Task: estimate the GGA-PBEsol result for InLiO (P4/mmm) (-0.75% biaxial strain in the (001) plane).
Answer: a-axis lattice constant 2.961 Å, unit cell dimension c 4.468 Å, density 5.841 g/cm3, mean nearest-neighbour distance 2.140 Å, shortest center-to-vertex distance in the In coordination polyhedron 2.234 Å and maximum first-shell In–neighbour separation r_max 2.234 Å

Task: estimate the LDA result for ordered Ga₀.₂Al₀.₈As (#44).
Answer: enthalpy of formation -0.5 eV/atom

Task: estimate the AM05 result for Ga6 Se7 (#11) (remark: doubtful: it includes the strain energy of another functional's geometry).
Answer: enthalpy of formation -0.4 eV/atom

Task: estimate the SevenNet-0 (machine-learned potential) result for hexagonal close-packed palladium (remark: without LO-TO splitting).
Answer: highest-frequency Γ mode without LO–TO splitting 167 cm⁻¹

Task: estimate the Tersoff (force field) result for SiGe (P-6m2) (-2% uniaxial strain along [11-20]).
Answer: cell volume per atom 21 Å³ per atom

As measured, Ca2SiO4 (P21/c) has a volume of 12.33 Å³/atom (diffraction).
Task: estimate the GGA-PBEsol result for C2S (#186).
Answer: cell volume per atom 14 Å³ per atom

Q: What does GGA-PBEsol give for CoAg2Al (P3m1) (+0.75% uniaxial strain along [11-20]) (remark: doubtful)?
A: The highest spin magnetic moment among all atomic sites is 1.123 μ_B.

Task: estimate the GGA-PBEsol result for ordered Ta₀.₅Nb₀.₅C (#123).
Answer: min. optical phonon freq. at Γ (imag. as negative) 182.6 cm⁻¹